First-principles data

crystal  space group  system  experiment  functional  remark  result
NbRuCoAl  P4mm  (001)-plane biaxial strain: -0.8%  -  GGA-PBEsol  without LO-TO splitting  highest phonon wavenumber at q = 0 (without LO–TO splitting) 378 cm-1
NaCd  Pmmn  +1.2% uniaxial strain along [100]  -  WC  -  V/N 24.0 Å3/atom
PrTiO<sub>2</sub>S  P4/mmm  -  -  GGA-PBE  not the ground state  magnetization M 0.50 μB per atom
Zn3S2Se  P3m1  at 3 GPa  -  PBE0  -  theoretical E<sub>gap</sub> 3.65 eV
Pb<sub>2</sub>HfTiO<sub>6</sub>  Fm-3m  (001)-plane biaxial strain: -2.25%  -  PET-MAD-S 1.6+D3(BJ) (machine-learned potential)  -  energy difference ΔE with respect to the unstrained lattice 15.99 meV/atom; mean in-plane stress σ<sub>∥</sub> (positive = tensile) -9.207 GPa
YScN2  P4/mmm  +1.8% shear strain between [001] and [110]  -  GGA-PBE  -  lowest zone-center optical phonon frequency (negative if imaginary) -155.1 cm-1
Sn2GeTe3  P-3m1  +2.4% uniaxial strain along [1-100]  -  r2SCAN+SOC  -  energy difference ΔE with respect to the unstrained lattice 2.145 meV/atom; uniaxial stress (+ tensile, − compressive) 1.088 GPa
Bi2Te3  R-3m  -  hole mass 0.21 m_e (300 K)  PBE+D3(BJ)  doubtful: the gap is so narrow that the bands may be inverted  reciprocal of the direction-averaged inverse hole effective mass 0.064 m_0
NaI (sodium iodide)  Fm-3m  under 1.5 GPa pressure  NaI (Fm-3m) at ambient pressure: a = 6.5 Å, density 3.67 g/cm³ (nominal density)  r²SCAN  -  a 6.292 angstrom; density 3.997 g cm⁻³; ⟨d<sub>NN</sub>⟩ 3.146 angstrom; minimum first-shell distance around I 3.146 angstrom; maximum first-shell I–neighbour separation r<sub>max</sub> 3.146 angstrom; volume change -6.999 %
CuMnSe<sub>2</sub>  R-3m  -  -  GGA-PBEsol  -  DOS within ~0.2 eV of E<sub>F</sub> 0.262 states/eV per atom; average Fermi velocity 7.130 10⁵ m/s; spin polarisation of the electronic states near the Fermi level 93.60 %; largest local spin magnetic moment μ<sub>spin</sub> 4.392 μB
B2 NiMn  Pm-3m  -  -  WC  -  magnetization M 2.16 μB per atom
PbSe (lead monoselenide)  -  freestanding sheet  -  HSEsol  -  theoretical E<sub>gap</sub> 1.76 eV
SrNi<sub>2</sub>S<sub>3</sub>O<sub>9</sub>  P2<sub>1</sub>  -  -  PBE+U  -  largest local spin magnetic moment μ<sub>spin</sub> 1.810 μB
GaAlNP  P3m1  -3% biaxial strain parallel to (0001), zero out-of-plane strain  -  DFT-LDA  -  ⟨d<sub>NN</sub>⟩ 2.020 angstrom; minimum first-shell distance around Ga 1.939 angstrom; maximum first-shell Ga–neighbour separation r<sub>max</sub> 2.265 angstrom
zinc-blende indium monoantimonide  -  -  microindentation hardness 225 kgf/mm², or 2.21 GPa, longitudinal speed of sound 3.4 km/s, transverse speed of sound 1.91 km/s (293 K), Debye temperature 203 K (referred to 0 K)  r²SCAN  -  H<sub>V</sub> (empirical estimate) 3.345 GPa; polycrystalline P-wave velocity 3.601 km/s; transverse sound velocity v<sub>t</sub> of the polycrystalline aggregate 1.993 km/s; Debye characteristic temperature from elastic data 201.7 K
K<sub>4</sub>ZnBiAs  R3m  (10-10)-plane biaxial strain: -0.5%  -  GGA-PBE  without LO-TO splitting  highest phonon wavenumber at q = 0 (without LO–TO splitting) 288 cm-1
CrN  I4/mmm  at 10 GPa  CrN (phase not stated) at ambient pressure: ordered moment 2.4 μB (for Cr, 77 K)  GGA-PBEsol  -  largest local spin magnetic moment μ<sub>spin</sub> 1.865 μB
MoSe<sub>2</sub> (molybdenum(IV) selenide)  -  freestanding sheet  -  GGA-PBE  -  ⟨d<sub>NN</sub>⟩ 2.543 angstrom; distance between the outermost atomic planes 3.342 angstrom; a 3.321 angstrom; average of the 3 shortest interatomic distances from the Se site 2.543 angstrom
ScGaO3  R3c  -  -  GGA-PBEsol  -  V/N 10.7 Å3/atom
Ti<sub>4</sub>C<sub>3</sub>  R3m  +1% [0001] uniaxial strain  -  GGA-PBEsol  -  DOS within ~0.2 eV of E<sub>F</sub> 0.393 states/eV per atom; energy difference ΔE with respect to the unstrained lattice 0.901 meV/atom; uniaxial stress (+ tensile, − compressive) 2.675 GPa
PtS  P42/mmc  +1.5% biaxial strain in the (001) plane  unstrained PtS (P42/mmc): volume 18.36 Å³/atom (diffraction)  PET-MAD-S 1.6 (machine-learned potential)  -  V/N 19.0 Å3/atom
Fe<sub>4</sub>Co  R-3m  (0001)-plane biaxial strain: -2.4%  -  DFT-LDA  doubtful  DOS within ~0.2 eV of E<sub>F</sub> 1.529 states/eV per atom
ZrPtS4  P-3m1  -  -  rev-vdW-DF2  doubtful  reciprocal of the direction-averaged inverse hole effective mass 0.887 m_0
WSeTe  P-6m2  -  -  GW (G0W0 from PBE)  doubtful  theoretical E<sub>gap</sub> 0.88 eV